Calculated properties

At the DFT-PBE level, Ni2Si5 (P4/mmm) shows an average volume per atom of 13.9 Å³/atom.
At the PET-OMat-S (machine-learned potential) level, SrCaTi2O6 (I-42m) (-1.5% biaxial strain in the (001) plane) shows an average volume per atom of 11.6 Å³/atom.
At the PET-OMat-S+D3(BJ) (machine-learned potential) level, W2MoS3Se3 (Cm) shows an average volume per atom of 18.8 Å³/atom.
At the PET-OMAD-S (machine-learned potential) level, PbHgS2 (R-3m) (at 2 GPa) shows an average volume per atom of 22.1 Å³/atom.
At the rVV10 level, SnGeSb4S8 (R-3m) shows an average volume per atom of 24.6 Å³/atom.
When unstrained ZrAl3 (I4/mmm) is measured, the volume is 17.26 Å³/atom (diffraction). According to SevenNet-l3i5 (machine-learned potential), D023 zirconium trialuminide (biaxially strained by -1% in the (001) plane) has an average volume per atom of 17.3 Å³/atom.
Measurements on SrZrO3 (Pnma) at ambient pressure find a volume of 13.79 Å³/atom (diffraction). According to rigid-ion Morse (force field), cubic perovskite strontium zirconium oxide (at 1.5 GPa) has an average volume per atom of 14.3 Å³/atom.
At the DFT-PBEsol level, Nd2Li3Ag (R-3m) (+3% uniaxial strain along [0001]) shows an average volume per atom of 22.4 Å³/atom.
According to MACE-MPA-0 (machine-learned potential), Ge2In2STe4 (Cm) (at 4 GPa) has an average volume per atom of 26.2 Å³/atom.
Experiment gives unstrained H2CdO2 (Cm) a volume of 9.85 Å³/atom (diffraction). According to DFT (LDA), H2CdO2 (P-3m1) (biaxially strained by +1% in the (0001) plane) has an average volume per atom of 9.4 Å³/atom.
When unstrained SiO2 (P6222) is measured, the volume is 13.23 Å³/atom (diffraction). According to PET-OMAD-S (machine-learned potential), beta-quartz silicon dioxide (biaxially strained by +1% in the (0001) plane) has an average volume per atom of 14.0 Å³/atom.
At the DFT-r2SCAN level, AgCaLaTeO6 (F-43m) shows an average volume per atom of 14.0 Å³/atom.
At the GFN1-xTB (tight binding) level, TiRu3O8 (Immm) (biaxially strained by +0.8% in the (001) plane) shows an average volume per atom of 10.4 Å³/atom.
At the DFT-r2SCAN level, MgZnGeSb2 (P-6m2) shows an average volume per atom of 26.4 Å³/atom.
Measurements on unstrained BN (F-43m) find a volume of 5.91 Å³/atom (diffraction). At the PBE+D4 level, wurtzite boron nitride (biaxially strained by +2.4% in the (0001) plane) shows an average volume per atom of 6.2 Å³/atom.
According to DFT (LDA), CsBa2PI2 (P-6m2) has an average volume per atom of 40.5 Å³/atom.
According to DFT-r2SCAN, CoAuInBi (Pmn2_1) has an average volume per atom of 20.5 Å³/atom.
At the CHGNet 0.3.0 (machine-learned potential) level, In2V2O3S3 (C2) (biaxially strained by -0.8% in the (001) plane) shows an average volume per atom of 17.6 Å³/atom.
According to PBE+U, GdRu4Sn6 (I-42m) has an average volume per atom of 21.6 Å³/atom.
According to DFT-PBE, RbScH4 (I-4m2) has an average volume per atom of 16.5 Å³/atom.
At the DFT-PBEsol level, ordered Ta0.75Nb0.25N (C2/m) shows an average volume per atom of 10.5 Å³/atom.
At the MACE-MPA-0 (machine-learned potential) level, Cu4Mn4PAs3 (Amm2) (biaxially strained by +2% in the (001) plane) (remark: not the ground state) shows an average volume per atom of 14.4 Å³/atom.
At the PET-OMAD-S (machine-learned potential) level, Ag2GaAl3 (Pmmm) (at 3 GPa) (remark: doubtful: it relaxed to a cell whose proportions differ from the given one's by over 8%) shows an average volume per atom of 18.2 Å³/atom.
At the MACE-MPA-0 (machine-learned potential) level, PtPd2NiSi4 (Pm) (+2% biaxial strain in the (001) plane) shows an average volume per atom of 14.5 Å³/atom.